Calculated properties

CHGNet 0.3.0 (machine-learned potential) predicts that SiO2 [I-4] has a volume per atom of 16.5 Å³/atom. In the lab, SiO2 (P3121) shows a volume of 12.58 Å³/atom (diffraction).

DFT-PBEsol predicts that PtPdAl2 [P4/mmm] has a volume per atom of 14.2 Å³/atom.

Stillinger-Weber (force field) gives Cd4Se3S [P-43m] a volume per atom of 27.0 Å³/atom.

rev-vdW-DF2 gives Bi2S3 (bismuth trisulfide) [C2/m] a volume per atom of 25.4 Å³/atom. In the lab, Bi2S3 (Pnma) shows a volume of 25.11 Å³/atom (diffraction).

DFT (LDA) gives CdHgZn2SeS3 [Pm] a volume per atom of 22.2 Å³/atom.

PET-OMat-S+D3(BJ) (machine-learned potential) predicts that IrCoSi2 [P21] has a volume per atom of 11.9 Å³/atom.

DFT-PBEsol predicts that PbCl2-type ytterbium(II) hydride has a volume per atom of 10.7 Å³/atom. In experiments on it, the volume is 11.84 Å³/atom (diffraction).

MACE-MPA-0 (machine-learned potential) predicts that TiTaSi2 [Immm] has a volume per atom of 15.1 Å³/atom.

DFT-PBEsol predicts that α-Sn [Fd-3m] has a volume per atom of 34.7 Å³/atom. Measurements on it find a volume of 34.19 Å³/atom (diffraction).

DFT-PBEsol gives LaAu [Cmcm] a volume per atom of 26.6 Å³/atom.

MACE-MPA-0 (machine-learned potential) gives Zn4Si3GeN8 [P1] a volume per atom of 10.9 Å³/atom.

SevenNet-0 (machine-learned potential) predicts that Ni3Fe [Pmmn] has a volume per atom of 11.0 Å³/atom. Experimentally, Ni3Fe (Pm-3m) has a volume of 11.14 Å³/atom (diffraction).

Stillinger-Weber (force field) gives CdHgZnTe3 [Imm2] a volume per atom of 31.9 Å³/atom.

DFT-PBE gives TiPdSi2 [Pmn2_1] a volume per atom of 14.6 Å³/atom.

DFT-PBEsol predicts that NdRh2Si2 [I4/mmm] has a volume per atom of 16.6 Å³/atom. Experiment gives it a volume of 16.59 Å³/atom (diffraction).

SevenNet-0 (machine-learned potential) gives PdNiGeSi [Pmc2_1] a volume per atom of 14.3 Å³/atom.